Computed values

1. Cd3Zn2S3Se2 (space group Imm2, No. 44), (100) surface, 8.1 Å thick film: DFT-LDA computed minimum direct band gap 1.474 eV
2. SnS (tin monosulfide) (space group I4/m, No. 87), (100) surface, 5.5 Å thick film: HSE06 hybrid DFT computed minimum direct band gap 2.100 eV [observed: bulk SnS (orthorhombic layered, Pnma): smallest direct gap = 1.33 eV (single crystal, 300 K, spectroscopic ellipsometry)]